cadmium telluride, +1.2% isotropic strain within the (001) plane by PW91 -> computed electronic band gap 0.61 eV [measured: unstrained CdTe (cubic, F-43m): band gap 1.45 eV]
indium phosphide, uniaxial strain ε = -3% along [001] by PBEsol -> computed electronic band gap 0.47 eV [measured: unstrained InP (cubic (-43m), F-43m): band gap 1.35 eV]
RbYS2 in R-3m, no. 166 by PBE -> computed electronic band gap 2.28 eV [measured: RbYS2 (R-3m): optical gap 4.04 eV (at room temperature, from photoluminescence excitation spectra, on an Eu-doped single crystal)]
cubic boron phosphide, at a pressure of 6 GPa by TPSS -> computed electronic band gap 1.33 eV [measured: BP (F-43m) at ambient pressure: band gap 2.1 eV]